α-PbO2-type SnO2; HSE06; theoretical band-gap energy 3.16 eV; vs lab value: SnO2 (Pbcn): band gap 3.74 eV (film, optical transmission)
CaYC4 [#65], +3% strain applied along the [001] axis; optB88-vdW; theoretical band-gap energy 0.00 eV
Ba3Hf2O7 [#139]; B3PW91; theoretical band-gap energy 5.43 eV
alpha-BeO; HSE06; theoretical band-gap energy 9.62 eV; vs lab value: band gap 10.59 eV (ground-state structure, not zinc-blende)
MgTaIr2 [#47]; MS-B86bl; theoretical band-gap energy 0.00 eV
Ti2GaB6 [#166]; r²SCAN+rVV10; theoretical band-gap energy 0.00 eV
In5GaN6 [#10]; HSE06; theoretical band-gap energy 1.01 eV
Ge4SF6 [#146], at 4.5 gigapascals; HSE06+D3(BJ); theoretical band-gap energy 3.77 eV